First-principles data

* LiHS (space group Pcca), neutral S vacancy (site 2 of 2), 48-atom cell, from the pure elements: r2SCAN meta-GGA (remark: doubtful: it includes the strain energy of another functional's geometry) ΔEf 2.59 eV
* anticotunnite Na₂S, (010) facet, 6.5 Å slab: DFT (PBEsol) valence band maximum below the vacuum level 4.14 eV
* orthorhombic GeS (space group No. 62), isolated sheet, 2 monolayers: DFT-LDA computed direct band gap 1.434 eV [experiment: bulk GeS (Pnma): smallest direct gap = 1.7 eV (single crystal, 20 K, photoreflectance)]
* O₅Ta₂ (space group No. 59), (010) facet, 6.5 Å slab: DFT (PBEsol) average nearest-neighbor distance ⟨dNN⟩ 1.928 Å, z_max − z_min of the slab's atomic positions 4.527 Å, min. internuclear distance 1.878 Å